Simulation summary

YNi<sub>2</sub>Si<sub>2</sub> (I4/mmm), +1% uniaxial strain along [001] by PET-OMat-S (machine-learned potential) -> volume 15.0 A^3/atom; vs observed: unstrained YNi2Si2 (I4/mmm): volume = 14.97 Å³/atom (diffraction)
GaAlNAs (P3m1) by GGA-PBEsol -> volume 16.5 A^3/atom